{"formula": "D022-TiGa3", "sg": "#139", "xc": "SCAN", "density of states within about 0.2 eV of the Fermi level [states/eV per atom]": 0.341, "mean Fermi velocity [10⁵ m/s]": 5.954}
{"formula": "hexagonal close-packed aluminum", "xc": "r2SCAN", "density of states within about 0.4 eV of the Fermi level [states/eV per atom]": 0.413}
{"formula": "RhCo", "sg": "P-6m2", "xc": "PET-OMat-S (machine-learned potential)", "volume [Å³ per atom]": 12.7}
{"formula": "LaThZn", "sg": "#46", "xc": "r2SCAN", "mean distance from La to its 15 nearest neighbours [Å]": 3.647}
{"formula": "GaAlNP", "sg": "#156", "xc": "PET-OMat-S (machine-learned potential)", "bulk modulus [GPa]": 105}
{"formula": "(10-10)-oriented In5GaN6 surface", "sg": "#157", "case": "5.2 Å thick", "xc": "optB88-vdW", "ionization potential [eV]": 5.28}
{"formula": "Heusler LiPd2Ga", "sg": "Fm-3m", "case": "(110) surface, 10.5 Å film", "xc": "PBEsol", "mean distance to the nearest neighbour [Å]": 2.544, "distance between the film's outermost nuclei [Å]": 9.362, "shortest distance between two atoms [Å]": 2.478}
{"formula": "zinc-blende indium bismuthide", "case": "point defect Hg_{In}, substitution level 1/16", "xc": "PET-OMat-S (machine-learned potential)", "substitution energy [eV]": 0.48}
{"formula": "(100)-oriented ordered Ga0.8Al0.2P0.2As0.8 surface", "sg": "#44", "case": "4.0 Å thick", "xc": "PBEsol+D3", "ionization potential [eV]": 5.33}
{"formula": "(110)-oriented beta-manganese pyrovanadate surface", "case": "15.3 Å thick", "xc": "PBE", "mean distance to the nearest neighbour [Å]": 1.795, "distance between the film's outermost nuclei [Å]": 14.59, "shortest distance between two atoms [Å]": 1.719}
{"formula": "(010)-oriented m-lithium metazirconate surface", "case": "9.1 Å thick", "xc": "HSE06@PBE", "electron affinity [eV]": 1.77}
{"formula": "ω-Zr", "sg": "P6/mmm", "xc": "SevenNet-0 (machine-learned potential)", "volume [Å³ per atom]": 23.2, "measured": "Zr (Im-3m): volume = 23.72 Å³/atom (diffraction)"}